DFT results

According to PBEsol, Cr2Pt6B (Fm-3m) has an energy of formation of -0.19 eV per atom.
At the optPBE-vdW level, AgPtCu10 (I4/mmm) shows an energy of formation of 0.00 eV per atom.
According to SevenNet-0 (machine-learned potential), Nb2VNi (Ama2, orthorhombic) has an energy of formation of -0.04 eV per atom.
At the HSE06 level, VPd2NiGe2 (P21/m, monoclinic) (remark: doubtful: it includes the strain energy of another functional's geometry) shows an energy of formation of -0.43 eV per atom.
At the r2SCAN level, Sc6Ir3RhCu2 (Cm, monoclinic) shows an energy of formation of -0.86 eV per atom.
According to AM05, Ga6AlInAs7Sb (Cm, monoclinic) (remark: doubtful: it includes the strain energy of another functional's geometry) has an energy of formation of -0.27 eV per atom.
At the r2SCAN level, Pb7Ga2 (P-31m, trigonal) shows an energy of formation of 0.08 eV per atom.
According to HSE06, Ca2MgPd2 (Immm, orthorhombic) (remark: doubtful: it includes the strain energy of another functional's geometry) has an energy of formation of -0.74 eV per atom.
At the PBEsol level, Sc6Te5 (C2/m, monoclinic) shows an energy of formation of -0.98 eV per atom.
According to PBEsol, Cd5STeSe3 (Pm, monoclinic) has an energy of formation of -0.52 eV per atom.
At the PBEsol level, Ba2ZrTaO6 (Fm-3m, cubic) shows an energy of formation of -3.19 eV per atom.
At the AM05 level, Cs2GeBr5I (I4mm, tetragonal) (remark: doubtful: it includes the strain energy of another functional's geometry) shows an energy of formation of -1.33 eV per atom.
According to N12, CdAlSbS (R3m, rhombohedral) (remark: doubtful: it includes the strain energy of another functional's geometry) has an energy of formation of -0.33 eV per atom.
At the HSE06 level, TaNbPd6 (P-6m2) shows an energy of formation of -0.55 eV per atom.
At the SevenNet-l3i5 (machine-learned potential) level, SrPdNiSb2 (P4/nmm, tetragonal) shows an energy of formation of -0.66 eV per atom.
According to PBEsol, Sr4Au2N (I4/mmm, tetragonal) has an energy of formation of -0.60 eV per atom.
At the PBEsol level, SrPdCuAsSb (P4/nmm, tetragonal) shows an energy of formation of -0.65 eV per atom.
At the PET-MAD-S 1.6 (machine-learned potential) level, FrRbK2Cl4 (P2/m, monoclinic) shows an energy of formation of -2.20 eV per atom.
According to PBEsol, Li2PbGeS3Se (Cm) has an energy of formation of -0.81 eV per atom.
According to LDA, La2C2O (C2/c) (remark: doubtful: it includes the strain energy of another functional's geometry) has an energy of formation of -1.20 eV per atom.
According to SevenNet-0 (machine-learned potential), Ba3CaO4 (Pm-3m, cubic) has an energy of formation of -2.54 eV per atom.
At the r2SCAN level, Ca2ZnNAs (P21/m, monoclinic) shows an energy of formation of -1.06 eV per atom.
At the OFR2 level, SrLa2 (P-3m1, trigonal) (remark: doubtful: it includes the strain energy of another functional's geometry) shows an energy of formation of 0.10 eV per atom.
According to rev-vdW-DF2, HfTe3 (P21/m, monoclinic) has an energy of formation of -0.72 eV per atom.
At the PET-OMat-S (machine-learned potential) level, Al5B2N7 (R3m, rhombohedral) shows an energy of formation of -1.15 eV per atom.
At the PBEsol level, BaCaO2 (Pnma, orthorhombic) shows an energy of formation of -2.77 eV per atom.
At the LDA level, BaSrAg2Au2Sn2Se8 (P2) (remark: doubtful: it includes the strain energy of another functional's geometry) shows an energy of formation of -0.60 eV per atom.
According to HSE06, Rb2OsO4 (I-42m, tetragonal) has an energy of formation of -1.27 eV per atom.
At the HSE06+D3(BJ) level, NbW2Se6 (Cm) (remark: doubtful: it includes the strain energy of another functional's geometry) shows an energy of formation of -0.72 eV per atom.
According to r2SCAN, L12 ScRh3 has an energy of formation of -0.66 eV per atom. Experiment gives it a formation enthalpy of -206.8 kJ/mol (powder, direct synthesis calorimetry).
According to PET-OMat-S (machine-learned potential), MgMnIn4Se5S3 (P1, triclinic) has an energy of formation of -0.62 eV per atom.
At the r2SCAN level, CaNi4Sb2 (P42/mnm, tetragonal) shows an energy of formation of -0.32 eV per atom.